Simulation summary

We ran PBE+U on orthorhombic Sr$_6$Mn$_3$SnO$_{14}$ (Amm2) and found that its volume is 13 Å³/atom.
When GaN (gallium mononitride) is calculated with SevenNet-0 (machine-learned potential), the volume is 12 Å³/atom. Experiment gives GaN (P63mc) a volume of 11.52 Å³/atom (diffraction).